Computed values

According to HSE06 hybrid DFT, PtPdSe4 (P2_1/c) (ε_biax = +1.5% in the (001) plane) has a theoretical band gap of 0.8 eV. At the HSE06 hybrid DFT level, Ti4In3 (P6/mmm) shows a theoretical band gap of 0.0 eV. At the HISS level, PdAl6Ge2 (P-62m) shows a theoretical band gap of 0.0 eV. According to DFT-LDA, CoSi (Immm) (+3.38% shear strain between [010] and [001]) has a theoretical band gap of 0.0 eV. According to GW (G0W0 from PBEsol), TlCdRhCl6 (P312) (ε_biax = -1% in the (10-10) plane) has a theoretical band gap of 3.2 eV. According to DFT (PBEsol), ordered LiMg0.5Zn0.5As (P-4m2) (superlattice with a 1 + 1 repeat) has a theoretical band gap of 1.0 eV. According to HSE03, AgSn2Te3 (Immm) (+2% uniaxial strain parallel to [010]) has a theoretical band gap of 0.0 eV. At the HSE06 hybrid DFT level, HfTi4Mn (C2/m) (ε_biax = -2.4% in the (001) plane) shows a theoretical band gap of 0.0 eV. According to DFT (PBEsol), CuScSe2 (I-42d) has a theoretical band gap of 1.1 eV. According to TM, NaK2F3 (I4/mmm) has a theoretical band gap of 5.7 eV. According to HSE06 hybrid DFT, Al2RuPd (Fm-3m) (on the lattice of Hf2RuPd) has a theoretical band gap of 0.0 eV. According to HSE06 hybrid DFT, zinc-blende magnesium telluride has a theoretical band gap of 3.3 eV. Experimentally, it has a band gap of 3.6 eV. At the TASK level, BaSeI (Immm) (at the lattice parameters of BaTeI) shows a theoretical band gap of 3.0 eV. According to HSE06 hybrid DFT, ReNiPdSe6 (P312) (at the lattice parameters of MnNiPdSe6) has a theoretical band gap of 0.0 eV. At the HISS+SOC level, CsLi2Cl3 (P-4m2) shows a theoretical band gap of 7.6 eV. According to DFT-LDA, HfV3O8 (Immm) has a theoretical band gap of 0.0 eV.